First-principles data

compound; space group; case; observed; method; remark; top zone-centre optical mode [cm^-1]
tetragonal AlInN2; P-4m2; +3% strain along [100], no Poisson relaxation; -; GGA-PBEsol; without LO-TO splitting; 605
monoclinic Tl2SnZn2Te4; C2/m; -; -; DFT-LDA; without LO-TO splitting; 183
tetragonal Sc2Zr2FeRuCo2; I4mm; +2.4% biaxial strain parallel to (001); -; GGA-PBEsol; without LO-TO splitting; 308
RbTcF6; Fm-3m; +3% biaxial strain in the (110) plane, other dimensions held; -; GGA-PBEsol; without LO-TO splitting; 651
Hf4FeNi; P4/mmm; -; -; PET-OMat-S (machine-learned potential); without LO-TO splitting; 176
trigonal BaSWO6; P3; -; -; r2SCAN meta-GGA; without LO-TO splitting; 1013
Sc6AlN7; Immm; -0.8% biaxial strain in the (001) plane; -; r2SCAN meta-GGA; without LO-TO splitting; 722
cubic tungstia; Im-3; -; -; PET-OMAD-S (machine-learned potential); without LO-TO splitting; 998
rhombohedral CaSnS3; R-3c; -; -; HSE06 hybrid DFT; without LO-TO splitting; 361
monoclinic magnesium tetraphosphide; P2_1/c; at 7.5 GPa; -; r2SCAN meta-GGA; without LO-TO splitting; 519
monoclinic elemental sulfur; C2/m; -; S (Fddd): highest zone-centre phonon = 476.8 cm⁻¹ (vibrational spectroscopy below 20 K); PET-MAD-S 1.6+D3(BJ) (machine-learned potential); without LO-TO splitting; 728
B2 CoFe; Pm-3m; (110)-plane biaxial strain: +2.4%, cell clamped out of plane; -; MEAM (force field); without LO-TO splitting; 275
B19 MoIr; Pmma; +1% biaxial strain in the (001) plane; -; r2SCAN meta-GGA; without LO-TO splitting; 219
orthorhombic Ti2TaMo3; Cmmm; +1% strain applied along the [100] axis; -; GGA-PBEsol; without LO-TO splitting; 259
triclinic CsRbHOCl; P1; +1.5% biaxial strain parallel to (001); -; r2SCAN meta-GGA; without LO-TO splitting; 3783
InAl2GaBAs5; Cm; -; -; MACE-MPA-0 (machine-learned potential); without LO-TO splitting; 437
orthorhombic MgB2C2; Pnnm; -; -; r2SCAN meta-GGA; without LO-TO splitting; 1165
Ni3Al2Sn; P-3m1; -; -; MACE-MPA-0 (machine-learned potential); without LO-TO splitting; 285
orthorhombic EuCa2Zn2; Cmmm; -; -; HSE06 hybrid DFT; without LO-TO splitting; 171
tetragonal InGa2P3; I-4m2; at 8 GPa; -; GGA-PBEsol; without LO-TO splitting; 392
Hf4SeS; P-6m2; -; -; PET-MAD-S 1.6 (machine-learned potential); without LO-TO splitting; 311
HgCd3O4; Pmmm; -; -; r2SCAN meta-GGA; without LO-TO splitting; 407
VRh2Ni; P4/mmm; on the lattice of TiRh2Ni; -; GGA-PBEsol; without LO-TO splitting; 239
CsKIn2O2; Cm; -; -; HSE06 hybrid DFT; without LO-TO splitting; 397
tetragonal MgZnSn2As4; I-4; +2% biaxial strain parallel to (100); -; r2SCAN meta-GGA; without LO-TO splitting; 299
In5AlP6; P3m1; -; -; GFN1-xTB (tight binding); without LO-TO splitting; 376
tetragonal Zn5Ga2S8; I-4m2; -; -; GGA-PBEsol; without LO-TO splitting; 366
ZnPbP2; I-42d; +1% biaxial strain in the (001) plane; -; GGA-PBEsol; without LO-TO splitting; 329
tetragonal Ta2RuNi; P4/mmm; -; -; r2SCAN meta-GGA; without LO-TO splitting; 225
rhombohedral ZnCrF6; R-3; -1.2% strain applied along the [0001] axis; -; MACE-MPA-0 (machine-learned potential); without LO-TO splitting; 570
macedonite (lead(II) titanate); -; -2% strain applied along the [100] axis; unstrained PbTiO3 (tetragonal perovskite, P4mm): highest zone-centre phonon = 626.8 cm⁻¹ (ceramic, 300 K, unpolarised Raman); r2SCAN meta-GGA; without LO-TO splitting; 754
tetragonal Ca4AuCu; I422; -2% biaxial strain parallel to (001); -; r2SCAN meta-GGA; without LO-TO splitting; 206